First-principles data

At the DFT (PBEsol) level, monoclinic CoAgNi6 [P2/m] shows an average volume per atom of 11.2 Å³ per atom.

At the DFT (PBEsol) level, Al4Bi3Sb [I4mm] shows an average volume per atom of 27.5 Å³ per atom.

At the r²SCAN+D3(BJ) level, orthorhombic TaWV2S8 [Pmm2] (in the ferromagnetic phase) shows an average volume per atom of 18.1 Å³ per atom.

According to r²SCAN-L, rock-salt vanadium nitride [Fm-3m] (under an applied pressure of 16 GPa) has an average volume per atom of 8.3 Å³ per atom. Experiment gives VN (Fm-3m) at ambient pressure a volume of 8.82 Å³/atom (293 K, diffraction).

According to PET-MAD-S 1.6 (machine-learned potential), monoclinic WMo2IrO8 [P2/m] has an average volume per atom of 11.0 Å³ per atom.

At the MACE-MPA-0 (machine-learned potential) level, tetragonal Hf2ZrMoO8 [P-42m] shows an average volume per atom of 11.3 Å³ per atom.

According to DFT (LDA), orthorhombic NbMo [Cmmm] has an average volume per atom of 16.0 Å³ per atom.

According to PET-MAD-S 1.6 (machine-learned potential), tetragonal SrAu5Zn [I-4m2] (under an applied pressure of 2.5 GPa) has an average volume per atom of 19.3 Å³ per atom.